Computed values

| Compound | Space group | Case | Theory | Remark | Result | experiment |
|---|---|---|---|---|---|---|
| trigonal GeSSe | P-3m1 | (0001) biaxial strain, ε = +1.5% | PBE+D3(BJ) | - | mean density of states in a window of roughly ±0.2 eV centred on E_F 0.194 states/eV per atom; energy relative to the unstrained structure 4.024 meV/atom; mean biaxial stress (tension positive) 2.157 GPa | - |
| ε-TaN | P-62m | uniaxial strain ∥ [0001]: +1.6% | RPBE | - | mean density of states in a window of roughly ±0.2 eV centred on E_F 0.095 states/eV per atom | - |
| rhombohedral ReSSe | R3m | - | DFT (r2SCAN) | - | mean density of states in a window of roughly ±0.2 eV centred on E_F 0.692 states/eV per atom; average electron speed at the Fermi level 3.508 10⁵ m/s | - |
| B2 RuAl | Pm-3m | - | DFT-LDA | - | mean density of states in a window of roughly ±0.2 eV centred on E_F 0.767 states/eV per atom; average electron speed at the Fermi level 5.718 10⁵ m/s | - |
| hexagonal MgAuGa | P-62m | (11-20) biaxial strain, ε = +2% | DFT (PBEsol) | - | mean density of states in a window of roughly ±0.2 eV centred on E_F 0.298 states/eV per atom; energy relative to the unstrained structure 5.299 meV/atom; mean biaxial stress (tension positive) 2.634 GPa | - |
| orthorhombic TiZr2TaSi4 | Pmm2 | - | DFT (PBEsol) | - | mean density of states in a window of roughly ±0.2 eV centred on E_F 0.572 states/eV per atom | - |
| hexagonal Cd2Bi | P6_3/mmc | pressurized to 3 GPa | PBE+SOC | doubtful | mean density of states in a window of roughly ±0.2 eV centred on E_F 0.496 states/eV per atom | - |
| monoclinic As4S3Te3 | C2/m | constrained to the Sb4S3Te3 lattice | DFT-LDA | - | mean density of states in a window of roughly ±0.2 eV centred on E_F 0.066 states/eV per atom | - |
| orthorhombic IrPt2 | Immm | (001) biaxial strain, ε = +1% | DFT-LDA | doubtful: the average over energy may be far from the value at the Fermi level itself, and can even change the other way | mean density of states in a window of roughly ±0.2 eV centred on E_F 1.731 states/eV per atom | - |
| D022 TaAl3 | I4/mmm | pressurized to 8 GPa | PBE+SOC | - | mean density of states in a window of roughly ±0.2 eV centred on E_F 0.134 states/eV per atom | - |
| hexagonal TaAs | P6_3/mmc | - | DFT (PBE) | - | mean density of states in a window of roughly ±0.2 eV centred on E_F 0.323 states/eV per atom | - |
| VAlO3 | R-3 | -4.5% biaxial strain in the (0001) plane | LAK | - | mean density of states in a window of roughly ±0.2 eV centred on E_F 0.247 states/eV per atom; spin polarization around the Fermi energy 100 %; largest single-site spin moment (m_max) 1.828 μB | - |
| monoclinic AuInSn3 | Cc | - | LAK | - | mean density of states in a window of roughly ±0.2 eV centred on E_F 0.340 states/eV per atom | - |
| trigonal Mg2FeClBr5 | P3m1 | - | rVV10 | - | mean density of states in a window of roughly ±0.2 eV centred on E_F 0.349 states/eV per atom; spin polarization around the Fermi energy -100 %; largest single-site spin moment (m_max) 3.474 μB | - |
| tetragonal SnZnSe2 | P4mm | - | vdW-DF-cx | - | mean density of states in a window of roughly ±0.2 eV centred on E_F 0.266 states/eV per atom; average electron speed at the Fermi level 4.483 10⁵ m/s | - |
| NaCl-type CdTe | - | - | PBEsol+SOC | - | mean density of states in a window of roughly ±0.2 eV centred on E_F 0.461 states/eV per atom; average electron speed at the Fermi level 5.379 10⁵ m/s | - |
| TiCoAgAl | P4mm | - | LAK | - | mean density of states in a window of roughly ±0.2 eV centred on E_F 0.628 states/eV per atom; average electron speed at the Fermi level 3.528 10⁵ m/s; spin polarization around the Fermi energy 44.11 %; largest single-site spin moment (m_max) 1.315 μB | - |
| cubic LaFeO3 | Pm-3m | - | DFT (PBE) | - | mean density of states in a window of roughly ±0.2 eV centred on E_F 0.478 states/eV per atom; spin polarization around the Fermi energy -54.61 %; largest single-site spin moment (m_max) 2.727 μB | LaFeO3 (orthorhombic perovskite, Pnma): ordered moment = 4.6 μB (for Fe) |
| trigonal Pd3CuSn4 | P-3m1 | constrained to the Au3CuSn4 lattice | DFT (PBE) | - | mean density of states in a window of roughly ±0.2 eV centred on E_F 0.568 states/eV per atom | - |
| cubic TaTi3C4 | P-43m | - | r²SCAN+SOC | - | mean density of states in a window of roughly ±0.2 eV centred on E_F 0.376 states/eV per atom | - |
| orthorhombic HfTiFe2H2 | Amm2 | - | DFT (r2SCAN) | doubtful | mean density of states in a window of roughly ±0.2 eV centred on E_F 0.564 states/eV per atom; spin polarization around the Fermi energy -38.74 %; largest single-site spin moment (m_max) 1.800 μB | - |
| L10 FePt | - | - | DFT (r2SCAN) | - | mean density of states in a window of roughly ±0.2 eV centred on E_F 0.562 states/eV per atom; average electron speed at the Fermi level 5.873 10⁵ m/s; spin polarization around the Fermi energy -49.79 %; largest single-site spin moment (m_max) 3.169 μB | ordered moment = 2.8 μB (for Fe, by neutron diffraction, on a bulk sample) |
| orthorhombic NbTi2TaSi4 | Pmmm | pressurized to 16 GPa | DFT (PBE) | - | mean density of states in a window of roughly ±0.2 eV centred on E_F 0.517 states/eV per atom | - |
| cubic ZrNbF6 | Fm-3m | - | DFT (PBE) | - | mean density of states in a window of roughly ±0.2 eV centred on E_F 1.094 states/eV per atom | - |
| alpha-Co | P6_3/mmc | - | DFT (r2SCAN) | - | mean density of states in a window of roughly ±0.2 eV centred on E_F 0.788 states/eV per atom; spin polarization around the Fermi energy -68.95 %; Hill shear modulus 79.46 GPa; E_VRH 212.7 GPa; elastic stiffness coefficient c11 328.2 GPa; elastic stiffness coefficient c12 218.8 GPa | shear modulus = 79.3 GPa, Young's modulus = 207 GPa (298 K), C11 = 307 GPa (hcp, 298 K), C12 = 165 GPa (single crystal, 298 K) |
| orthorhombic In2GaTe2Se | Immm | - | DFT (PBEsol) | - | mean density of states in a window of roughly ±0.2 eV centred on E_F 0.356 states/eV per atom | - |
| tetragonal Al2O2Se | I4/mmm | - | DFT (r2SCAN) | - | mean density of states in a window of roughly ±0.2 eV centred on E_F 0.131 states/eV per atom | - |
| cubic InAlO3 | Pm-3m | constrained to the LaAlO3 lattice | PW91 | - | mean density of states in a window of roughly ±0.2 eV centred on E_F 0.277 states/eV per atom | - |
| AlAg | C2/m | +0.5% biaxial strain in the (100) plane | DFT (PBEsol) | - | mean density of states in a window of roughly ±0.2 eV centred on E_F 0.374 states/eV per atom; average electron speed at the Fermi level 9.325 10⁵ m/s | - |
| trigonal WVSeTe3 | P3m1 | - | optB88-vdW | doubtful | mean density of states in a window of roughly ±0.2 eV centred on E_F 0.172 states/eV per atom; spin polarization around the Fermi energy -29.35 % | - |
| rhombohedral CrNbCSi | R3m | - | vdW-DF-cx | - | mean density of states in a window of roughly ±0.2 eV centred on E_F 0.908 states/eV per atom; average electron speed at the Fermi level 2.647 10⁵ m/s; spin polarization around the Fermi energy -11.66 %; largest single-site spin moment (m_max) 0.364 μB | - |
| trigonal MnFe2 | P-3m1 | ε_biax = +1.5% in the (0001) plane, all other strains zero | DFT-LDA | - | mean density of states in a window of roughly ±0.2 eV centred on E_F 1.448 states/eV per atom; average electron speed at the Fermi level 2.501 10⁵ m/s; spin polarization around the Fermi energy 47.00 %; largest single-site spin moment (m_max) 2.021 μB | - |